crystal  space group  system  functional  volume per atom [Å³ per atom]  lab value
U3Si  I4/mmm  started as Fmmm  MS-PBEl  18.2  U3Si (Pm-3m): volume = 20.52 Å³/atom (diffraction)